DFT results

Q: What does LDA give for Ag2CoBi (space group Fm-3m) (on the lattice of Ag2CoSn) (remark: doubtful)?
A: The density of electronic states g(E) within roughly 0.2 eV on either side of the Fermi level is 0.999 states/eV per atom, the average electron speed at the Fermi level is 2.650 10⁵ m/s and the spin polarisation of the electronic states near the Fermi level is -49.38 %.

Task: estimate the LDA result for NbSeTe (space group P-6m2, hexagonal).
Answer: density of electronic states g(E) within roughly 0.2 eV on either side of the Fermi level 1.068 states/eV per atom

Q: What does LDA (VWN) give for Ga₂NP (space group P-3m1, trigonal)?
A: The density of electronic states g(E) within roughly 0.2 eV on either side of the Fermi level is 0.335 states/eV per atom and the average electron speed at the Fermi level is 8.867 10⁵ m/s.

Q: What does PBEsol give for MnCo3Ni (space group R3m) (at 4 GPa)?
A: The density of electronic states g(E) within roughly 0.2 eV on either side of the Fermi level is 1.323 states/eV per atom, the spin polarisation of the electronic states near the Fermi level is -22.97 % and the largest on-site spin moment is 1.539 μ_B.

Q: What does PBEsol give for Mn₂FePtNi₄ (space group Pmm2, orthorhombic)?
A: The density of electronic states g(E) within roughly 0.2 eV on either side of the Fermi level is 1.197 states/eV per atom, the spin polarisation of the electronic states near the Fermi level is 22.89 % and the largest on-site spin moment is 3.013 μ_B.

Q: What does PBEsol give for stannite Cu2MnSnS4 (space group I-42m) (+0.75% biaxial strain in the (001) plane)?
A: The density of electronic states g(E) within roughly 0.2 eV on either side of the Fermi level is 0.155 states/eV per atom, the spin polarisation of the electronic states near the Fermi level is 20.95 %, the largest on-site spin moment is 3.902 μ_B, the ΔE vs. the undeformed cell is 0.488 meV/atom and the average in-plane stress (σ_xx + σ_yy)/2 (tensile > 0) is 0.579 GPa.
Measurements on unstrained Cu2MnSnS4 (I-42m) find an ordered moment of 4.28 μB (single crystal, for Mn, 2 K, single-crystal neutron diffraction).

Q: What does WC give for SbO (space group Pm-3m)?
A: The density of electronic states g(E) within roughly 0.2 eV on either side of the Fermi level is 0.234 states/eV per atom.

Q: What does PBEsol give for GdGa (space group Cmcm) (+1% biaxial strain in the (001) plane, other dimensions held)?
A: The density of electronic states g(E) within roughly 0.2 eV on either side of the Fermi level is 0.829 states/eV per atom, the average electron speed at the Fermi level is 2.871 10⁵ m/s, the spin polarisation of the electronic states near the Fermi level is -2.57 %, the largest on-site spin moment is 6.918 μ_B, the ΔE vs. the undeformed cell is 1.811 meV/atom and the average in-plane stress (σ_xx + σ_yy)/2 (tensile > 0) is 1.400 GPa.
When unstrained GdGa (Cmcm) is measured, the ordered moment is 6.7 μB (for Gd, 3.6 K, neutron powder diffraction).

Task: estimate the PBE+D4 result for B4N3Sb (space group Pmm2).
Answer: density of electronic states g(E) within roughly 0.2 eV on either side of the Fermi level 0.315 states/eV per atom

Q: What does PBEsol give for NaSb₂ (space group Fd-3m, cubic) (remark: doubtful)?
A: The density of electronic states g(E) within roughly 0.2 eV on either side of the Fermi level is 0.337 states/eV per atom.

Q: What does rSCAN give for ordered W₀.₅Mo₀.₅N (space group P6₃/mmc, hexagonal)?
A: The density of electronic states g(E) within roughly 0.2 eV on either side of the Fermi level is 0.330 states/eV per atom.

Q: What does AM05 give for Fe₂Co₃Pt₃ (space group P-4m2, tetragonal) ((001) biaxial strain, ε = +1.6%)?
A: The density of electronic states g(E) within roughly 0.2 eV on either side of the Fermi level is 0.848 states/eV per atom, the spin polarisation of the electronic states near the Fermi level is -41.57 %, the largest on-site spin moment is 2.939 μ_B, the ΔE vs. the undeformed cell is 5.578 meV/atom and the average in-plane stress (σ_xx + σ_yy)/2 (tensile > 0) is 4.310 GPa.

Task: estimate the vdW-DF2 result for RuCoNi (space group P21/m) (+1% biaxial strain in the (100) plane).
Answer: density of electronic states g(E) within roughly 0.2 eV on either side of the Fermi level 1.439 states/eV per atom, spin polarisation of the electronic states near the Fermi level -15.94 % and largest on-site spin moment 1.161 μ_B

Task: estimate the PBE result for BaNi₄PbSi₂ (space group P-6m2, hexagonal).
Answer: density of electronic states g(E) within roughly 0.2 eV on either side of the Fermi level 0.699 states/eV per atom

Q: What does PBE give for ZrVS4 (space group P-6m2) (+0.5% biaxial strain in the (0001) plane)?
A: The density of electronic states g(E) within roughly 0.2 eV on either side of the Fermi level is 0.335 states/eV per atom, the spin polarisation of the electronic states near the Fermi level is -51.76 % and the largest on-site spin moment is 0.812 μ_B.

Q: What does PW91 give for HfZrTi₂N₄ (space group Pmmm, orthorhombic) (+1.6% (010) biaxial strain, out-of-plane dimension fixed)?
A: The density of electronic states g(E) within roughly 0.2 eV on either side of the Fermi level is 0.434 states/eV per atom.

Q: What does rev-vdW-DF2 give for FeSbTe₄ (space group P2/m, monoclinic)?
A: The density of electronic states g(E) within roughly 0.2 eV on either side of the Fermi level is 0.575 states/eV per atom.

Task: estimate the revPBE+D3(BJ) result for AuBi₄ (space group Ccce, orthorhombic) (remark: doubtful).
Answer: density of electronic states g(E) within roughly 0.2 eV on either side of the Fermi level 0.416 states/eV per atom

Task: estimate the r2SCAN result for HfNbTi₂Si₄ (space group Pmmm, orthorhombic) (at p = 2.5 GPa).
Answer: density of electronic states g(E) within roughly 0.2 eV on either side of the Fermi level 0.506 states/eV per atom

Q: What does LDA give for a sheet of ordered CdSe₀.₅Te₀.₅?
A: The density of electronic states g(E) within roughly 0.2 eV on either side of the Fermi level is 0.208 states/eV per atom.

Task: estimate the LDA result for GdRu₂ (space group Fd-3m, cubic) ((001) biaxial strain, ε = -2.4%).
Answer: density of electronic states g(E) within roughly 0.2 eV on either side of the Fermi level 1.092 states/eV per atom, spin polarisation of the electronic states near the Fermi level 8.73 %, largest on-site spin moment 6.782 μ_B, ΔE vs. the undeformed cell 6.178 meV/atom and average in-plane stress (σ_xx + σ_yy)/2 (tensile > 0) -2.382 GPa

Task: estimate the LDA result for Al₃B₅C (space group Amm2, orthorhombic) (+3% (001) biaxial strain, out-of-plane dimension fixed).
Answer: density of electronic states g(E) within roughly 0.2 eV on either side of the Fermi level 0.184 states/eV per atom

Q: What does PBE give for TiMo4 (space group R-3m)?
A: The density of electronic states g(E) within roughly 0.2 eV on either side of the Fermi level is 0.898 states/eV per atom.

Q: What does PBEsol give for PtCo₅Pd₂ (space group P3m1, trigonal)?
A: The density of electronic states g(E) within roughly 0.2 eV on either side of the Fermi level is 0.913 states/eV per atom, the spin polarisation of the electronic states near the Fermi level is -48.83 % and the largest on-site spin moment is 1.765 μ_B.

Task: estimate the rev-vdW-DF2 result for 3R-TaSe2 (space group R3m) (started as R3m (form 1)).
Answer: density of electronic states g(E) within roughly 0.2 eV on either side of the Fermi level 0.791 states/eV per atom and average electron speed at the Fermi level 2.725 10⁵ m/s

Q: What does r2SCAN give for Ba₂TiVS₆ (space group P-3m1, trigonal) (remark: doubtful)?
A: The density of electronic states g(E) within roughly 0.2 eV on either side of the Fermi level is 0.219 states/eV per atom.

Task: estimate the PBEsol result for W₂Co (space group Fmmm, orthorhombic) (remark: doubtful).
Answer: density of electronic states g(E) within roughly 0.2 eV on either side of the Fermi level 0.543 states/eV per atom

Task: estimate the optB86b-vdW result for RuCo₃Ge₂Si₂ (space group Cm, monoclinic) ((001) biaxial strain, ε = -2%).
Answer: density of electronic states g(E) within roughly 0.2 eV on either side of the Fermi level 0.565 states/eV per atom

Task: estimate the WC result for Mn4N (space group P-43m) (remark: doubtful).
Answer: density of electronic states g(E) within roughly 0.2 eV on either side of the Fermi level 1.296 states/eV per atom

Q: What does PBEsol give for ordered Sn₀.₇₅Ge₀.₂₅ (space group C2/m, monoclinic)?
A: The density of electronic states g(E) within roughly 0.2 eV on either side of the Fermi level is 0.447 states/eV per atom.

Task: estimate the PW91 result for TiNbO4 (space group P-4m2) (at 6 GPa).
Answer: density of electronic states g(E) within roughly 0.2 eV on either side of the Fermi level 0.697 states/eV per atom, spin polarisation of the electronic states near the Fermi level 86.31 % and largest on-site spin moment 0.458 μ_B

Q: What does r2SCAN+rVV10 give for Be₂RuPt (space group P4/mmm, tetragonal) (at p = 8 GPa)?
A: The density of electronic states g(E) within roughly 0.2 eV on either side of the Fermi level is 0.548 states/eV per atom and the average electron speed at the Fermi level is 5.349 10⁵ m/s.